Simulation summary

orthorhombic KLaGe$_2$O$_6$ in Imm2
functional: BEEF-vdW
calculated lowest direct bandgap: 0.544 eV

rhombohedral Ra$_2$LaSbO$_6$ in R$\bar{3}$, uniaxial strain ∥ [11$\bar{2}$0]: +0.75%
functional: HSE06
calculated lowest direct bandgap: 5.571 eV

palmierite-type Ba$_3$Nb$_2$O$_8$, under biaxial strain of -2% in the (10$\bar{1}$0) plane
functional: HSE06
calculated lowest direct bandgap: 6.288 eV

tetragonal RbCl$_2$F in P4/mmm, +1% [100] uniaxial strain, lateral dimensions fixed
functional: HSE06
calculated lowest direct bandgap: 4.216 eV
strain energy per atom: 0.241 meV atom⁻¹
σ (uniaxial, tension positive): 0.278 GPa

orthorhombic Bi$_2$WO$_6$ in Aea2, at a pressure of 6 GPa
functional: HSE06
calculated lowest direct bandgap: 2.863 eV

hexagonal BaMg$_3$Se$_4$ in P6$_3$/mmc
functional: BEEF-vdW
calculated lowest direct bandgap: 1.732 eV

gamma-InSe in R3m, at a pressure of 3 GPa
functional: GW (G0W0 from PBEsol)
calculated lowest direct bandgap: 1.109 eV
experimental value: InSe (rhombohedral, R3m) at ambient pressure: smallest direct gap 1.35 eV

hexagonal LiBeAs in P6$_3$mc
functional: r2SCAN+D4
calculated lowest direct bandgap: 2.177 eV

monoclinic Na$_2$YBiO$_4$ in P2/m
functional: HSE06
calculated lowest direct bandgap: 3.385 eV
directional harmonic mean hole mass ⟨1/m$_h$*⟩⁻¹: 0.986 m_e
Hill-averaged shear modulus G$_H$: 47.33 GPa
E$_{Hill}$: 119.4 GPa
isotropic Poisson ratio (VRH): 0.261
longitudinal acoustic velocity (polycrystalline average): 4.996 km s⁻¹

K3H2F in Immm, at 3 GPa
functional: PBEsol
calculated lowest direct bandgap: 3.941 eV

monoclinic In$_2$HfCl$_2$Br$_4$ in C2/m
functional: HSE06
calculated lowest direct bandgap: 3.617 eV

trigonal Li$_2$TiN$_2$ in P$\bar{3}$m1, +2.4% [1$\bar{1}$00] uniaxial strain, lateral dimensions fixed
functional: LDA
calculated lowest direct bandgap: 1.305 eV

CdZnSeTe in P3m1, -1.5% biaxial strain in the (0001) plane
functional: B3LYP
calculated lowest direct bandgap: 1.200 eV
strain energy per atom: 3.726 meV atom⁻¹
average of the two in-plane principal stresses (tension taken as positive): -1.282 GPa

monoclinic PbSi$_5$ in C2/m
functional: HSE06
calculated lowest direct bandgap: 0.569 eV

MgAg2GeSe4 in I-4, +1.6% uniaxial strain along [100], other dimensions held
functional: LDA
calculated lowest direct bandgap: 0.290 eV

rhombohedral Sn$_4$STe$_3$ in R$\bar{3}$m, in the Pb$_4$STe$_3$ lattice
functional: HISS+SOC
calculated lowest direct bandgap: 0.299 eV

chalcopyrite CuAlS2 in I-42d
functional: HSE06
calculated lowest direct bandgap: 3.175 eV
experimental value: band gap 3.49 eV (300 K, optical)

trigonal LaInCu$_2$O$_4$ in P$\bar{3}$m1
functional: r2SCAN+rVV10
calculated lowest direct bandgap: 0.966 eV

orthorhombic MgCd$_3$SeTe$_3$ in Pmm2
functional: LDA
calculated lowest direct bandgap: 0.849 eV

monoclinic RbCdClBr$_2$ in P2$_1$/m
functional: ωB97X
calculated lowest direct bandgap: 8.867 eV

triclinic RuPb$_4$P$_4$ in P1
functional: HSE06
remark: doubtful
calculated lowest direct bandgap: 0.575 eV

Mg2CdZn2Se5 in R3m, +1% biaxial strain in the (0001) plane
functional: PBEsol
calculated lowest direct bandgap: 1.097 eV

rhombohedral Al$_2$CO in R$\bar{3}$m, at a pressure of 6 GPa
functional: MS0
calculated lowest direct bandgap: 1.457 eV

ScInAl2N4 in C2/m
functional: HSE06
calculated lowest direct bandgap: 3.288 eV

rhombohedral CdZn$_3$S$_3$Se in R3m, shear strain of +4.5% between the [0001] and [11$\bar{2}$0] directions
functional: optB86b-vdW
calculated lowest direct bandgap: 1.146 eV

monoclinic KAgZn$_3$O$_4$ in Cm
functional: DD-RSH-CAM
calculated lowest direct bandgap: 2.996 eV

rhombohedral MgYScHfO$_6$ in R3, under biaxial strain of -2.4% in the (0001) plane
functional: DD-r2SCANH
calculated lowest direct bandgap: 7.628 eV

Cd2GeO4 in C2/m, on the lattice of Cd2SnO4
functional: r2SCANh
calculated lowest direct bandgap: 1.353 eV

orthorhombic MgAlGaO$_4$ in Imma
functional: HISS
calculated lowest direct bandgap: 6.444 eV

wurtzite ZnS in P63mc, +0.75% uniaxial strain along [1-100]
functional: PBEsol
calculated lowest direct bandgap: 2.128 eV
experimental value: unstrained ZnS (2H, P63mc): band gap 3.91 eV (2 K, gap at Gamma)

triclinic GePb$_2$Si$_2$C$_4$Sn in P1
functional: DD-PBE0
calculated lowest direct bandgap: 0.972 eV

In2GaAlAs4 in I-4, on the lattice of In2GaAlP4
functional: MS-B86bl
calculated lowest direct bandgap: 1.215 eV